Crystal	Space group	Theory	Remark	Result	experiment
Ruddlesden-Popper Ba2ZrO4	I4/mmm	optB88-vdW	-	atomic volume 17.4 Å3/atom	volume 17.16 Å³/atom (diffraction)
sodium scandium hafnium oxide NaScHf2O6	I-42m	SevenNet-l3i5 (machine-learned potential)	without LO-TO splitting	maximum zone-center phonon frequency (no LO-TO splitting) 818 1/cm	-
SiSn	P63mc	r2SCAN	without LO-TO splitting	maximum zone-center phonon frequency (no LO-TO splitting) 349 1/cm	-
HfZrS3Se	P3m1	MACE-MPA-0+D3(BJ) (machine-learned potential)	-	GH 24.08 GPa; modulus of elasticity (Hill average) 60.30 GPa; elastic stiffness coefficient c11 140.6 GPa; elastic stiffness coefficient c12 26.99 GPa; elastic stiffness coefficient c13 10.40 GPa; elastic stiffness coefficient c33 45.33 GPa	-